crystal & space group & system & theory & remark & result & expt. \\
\hline
Ta$_5$Al & C2/m, #12 & - & PET-OMat-S (machine-learned potential) & - & atomic volume 18.0 Å³/atom & - \\
ScSnF$_5$ & Immm, #71 & - & RPA@r2SCAN & - & formation enthalpy -3.27 eV per atom & - \\
MnFeCoNi & I$\bar{4}$m2, #119 & - & GGA-PBEsol & - & formation enthalpy 0.03 eV per atom & - \\
CaZnSiGeN$_4$ & I$\bar{4}$, #82 & +2% biaxial strain parallel to (001), zero out-of-plane strain & r2SCAN50 & - & calculated minimum direct band gap 6.555 eV & - \\
ScAl$_2$Ga$_2$N$_5$ & C2, #5 & - & MACE-MPA-0 (machine-learned potential) & - & polycrystalline transverse sound velocity 4.401 km s⁻¹; θ$_D$ from elastic constants 641.6 K & - \\
TaNbC2 & C2/m & - & LDA & - & electronic DOS in a window of about ±0.4 eV centered on the Fermi energy 0.329 states/eV per atom & - \\
pre-perovskite PbTiO3 & I4/m & -1.2% uniaxial strain along [001] & MACE-MPA-0 (machine-learned potential) & - & atomic volume 15.4 Å³/atom & unstrained PbTiO3 (I4/m): volume = 14.65 Å³/atom (293 K, diffraction) \\
CdZrF6 & P-31c & -1.5% biaxial strain in the (0001) plane & r²SCAN & - & calculated minimum direct band gap 6.641 eV & - \\
WTi$_3$O$_8$ & Immm, #71 & +2.4% biaxial strain parallel to (001) & GGA-PBEsol & doubtful: the average over energy may be far from the value at the Fermi level itself, and can even change the other way & electronic DOS in a window of about ±0.4 eV centered on the Fermi energy 0.575 states/eV per atom & - \\
TiW$_2$NiSi$_4$ & Pm, #6 & -1.2% uniaxial deformation along [010] & r²SCAN & - & distance from titanium to the furthest atom in its first coordination sphere 2.691 Å & - \\
AuSnSb & P3m1, #156 & - & GGA-PBEsol & - & lattice constant a 4.110 Å; c-axis length 4.994 Å; ρ$_{calc}$ 9.944 g cm⁻³; ⟨d$_{NN}$⟩ 2.770 Å & - \\
Na2Li2MoO4 & C2/m & - & r²SCAN & - & formation enthalpy -1.93 eV per atom & - \\
Nb$_2$MoSe$_6$ & C2/m, #12 & - & HSE06+D3(BJ) & - & calculated energy band gap 0.00 eV & - \\
Nb2TiMo & P4/mmm & -0.5% uniaxial strain along [001] & r²SCAN & - & average Poisson strain 0.154 % & - \\
In$_3$AlAs$_2$Sb$_2$ & Amm2, #38 & - & PET-OMat-S (machine-learned potential) & - & Voigt–Reuss–Hill shear modulus 23.48 GPa; VRH Young's modulus 59.96 GPa; Poisson's ratio from the Hill-averaged bulk and shear moduli 0.277; empirically estimated Vickers hardness 3.546 GPa; longitudinal wave velocity of the polycrystalline aggregate 3.870 km s⁻¹; polycrystalline transverse sound velocity 2.150 km s⁻¹ & - \\
HfTiPd$_4$ & Cmmm, #65 & - & GGA-PBEsol & - & electronic DOS in a window of about ±0.4 eV centered on the Fermi energy 0.614 states/eV per atom & - \\